{"compound": "rutile zinc(II) fluoride", "space_group": "No. 136", "method": "DFT (PBEsol)", "average volume per atom [Å³/atom]": 12, "experimental value": "volume = 11.56 Å³/atom (diffraction)"}
{"compound": "Hg₂ZnTe₃", "space_group": "No. 44", "system": "under uniaxial strain of -2.25% in the [100] direction", "method": "MACE-MPA-0 (machine-learned potential)", "average volume per atom [Å³/atom]": 34}